Calculated properties

SnTaO3 [C2], (100) face, 10.3 Å thick film by r2SCAN+D3(BJ)-ATM → calculated band gap 1.11 eV
TiVGe [I4/mmm], (001) face, 13.8 Å thick film by r2SCAN → calculated band gap 0.00 eV
europium [P63/mmc] by HSE06 → calculated band gap 0.00 eV [experiment: Eu (phase not stated): band gap = 0 eV (metallic, no gap)]
PtHg4Cu3 [Pmmm] by r2SCAN+SOC → calculated band gap 0.00 eV
MgSn3O4 [C2/m] by HSEsol → calculated band gap 1.68 eV
Pd8InGa2 [Immm], (001) face, 18.2 Å thick film by HSE06 → calculated band gap 0.00 eV
Cr5NiS8 [P-1], (100) surface, 10.1 Å film by HSE06 (remark: not the ground state; doubtful) → calculated band gap 0.39 eV
CsKLaBiSe4 [P2/m] by WC → calculated band gap 1.74 eV
CaNiGe [P4/nmm] by PBEsol → calculated band gap 0.00 eV
HfZr2Au2NiAl3 [Amm2] by HSE06 → calculated band gap 0.00 eV
ScHfAg [Pnma], (001) face, 12.1 Å thick film by HSE06 → calculated band gap 0.00 eV
M-fergusonite lutetium niobate by sX-LDA → calculated band gap 5.14 eV
CdAl4As4Se [R3m], (11-20) face, 4.0 Å thick film by N12-SX → calculated band gap 2.81 eV
CaPb2Te3 [Immm], (010) face, 16.0 Å thick film by HSE06 → calculated band gap 1.60 eV
wurtzite aluminum arsenide by r2SCAN → calculated band gap 2.11 eV [experiment: AlAs (F-43m): band gap = 2.16 eV]
YCo2Ge2 [P4/nmm], (100) face, 6.0 Å thick film by LDA → calculated band gap 0.00 eV
matlockite-type BaFCl [P4/nmm], (100) face, 6.5 Å thick film by r2SCAN → calculated band gap 5.34 eV
IrSi [P21/c], (100) surface, 12.6 Å film by optPBE-vdW → calculated band gap 0.00 eV
Cs2H2SSe [P-1] by HSE06 → calculated band gap 3.91 eV
ScNi2Cu4 [I4/mmm] by HSE06 → calculated band gap 0.00 eV
InSb3STe5 [Cm], two-dimensional crystal, 1L nanosheet by HSE06+D3 → calculated band gap 0.79 eV
BeHgS2 [R3m], (11-20) surface, 9.3 Å film by HSE06 → calculated band gap 2.41 eV
Bi3Sb2S [C2/m] by HSE06 → calculated band gap 0.00 eV
Au5Ag2In3 [C2/c], (001) face, 7.7 Å thick film by HSE06 → calculated band gap 0.00 eV
Ta2CrFe2Ru [C2/m] by PBEsol+DMFT → calculated band gap 0.00 eV
HfTiZr2Se2O10 [Cm] by PBE0 → calculated band gap 2.04 eV
CaInO2Cl [C2/m] by HSE06 → calculated band gap 4.35 eV
gallium(II) sulfide [C2/m] by LDA → calculated band gap 1.65 eV [experiment: GaS (P63/mmc): band gap = 2.5 eV]
Li2O, (311) film, about 14 Å thick by HSEsol → calculated band gap 3.97 eV
La3RuIn, (10-10) thin film, ~13 Å thick, indexed on the ordered crystal's axes, outermost La replaced by Sc by HSE06 → calculated band gap 0.00 eV
HfCrAl4 [Pmma] by HSE12 → calculated band gap 0.00 eV
MgV5Ru6, (001) film, about 13 Å thick ({110} on the underlying cubic axes), with Ni for the outermost Ru by AM05 → calculated band gap 0.00 eV